1. AsFLi4 [Cmc2_1, orthorhombic]: r2SCAN atomic volume 13.1 Å3/atom
2. Ti2NiAs2 [P63/mmc]: r2SCAN atomic volume 15.3 Å3/atom
3. AuBi2Mg6 [P-62m, hexagonal]: r2SCAN atomic volume 23.4 Å3/atom
4. Bi2In2SnSr [Pmc2_1, orthorhombic]: r2SCAN+rVV10 atomic volume 32.4 Å3/atom
5. GeTe4Tl2Zn [I-42m, tetragonal]: r2SCAN+rVV10 atomic volume 30.4 Å3/atom
6. Li3SbS4 [Pmn21]: r2SCAN atomic volume 21.9 Å3/atom
7. Al7Ti6 [R-3m, rhombohedral]: r2SCAN atomic volume 16.1 Å3/atom
8. Mg7Zr [P-6m2, hexagonal]: r2SCAN atomic volume 22.5 Å3/atom
9. K4YNp3S8 [R-3m]: r2SCAN+rVV10 atomic volume 26.6 Å3/atom
10. HgAlF5 [Immm]: r2SCAN atomic volume 13.7 Å3/atom
11. AsBr2Se4Tl5 [Amm2, orthorhombic]: r2SCAN+rVV10 atomic volume 32.2 Å3/atom
12. CuNSr [P4_2/mmc, tetragonal]: r2SCAN atomic volume 17.3 Å3/atom [observed: CuNSr (Pnma): volume 17.92 Å³/atom (diffraction)]